Crystal	Symmetry	Case	experimental value	Functional	Computed energy band gap [eV]
Fe4CoPt2Ni	Cm, #8	biaxially strained by -2.25% in the (001) plane	-	DFT-PBEsol	0.00
Sb2Se3 (antimony triselenide)	Pnma, #62	-	band gap 1.2 eV (orthorhombic, 0 K, approximate)	HSE06@PBE	1.19
LaBiFe2O6	R32, #155	at p = 7.5 GPa	LaBiFe2O6 (orthorhombic perovskite, Pnma) at ambient pressure: band gap 2.17 eV (ceramic, UV-Vis-NIR diffuse reflectance)	LAK	0.00
BiSc3SeTe5	Cm, #8	-	-	DFT (LDA)	0.38
YScAlN3	P3m1, #156	-	-	DFT-PBE	0.32
AlV3O6	R3, #146	-	-	BLYP	0.00
In3GaO6	R3, #146	biaxially strained by -3% in the (0001) plane	-	HSE06@PBE	2.83
tetragonal barium peroxide	I4/mmm, #139	biaxially strained by -1% in the (110) plane	-	HSE06@PBE	3.94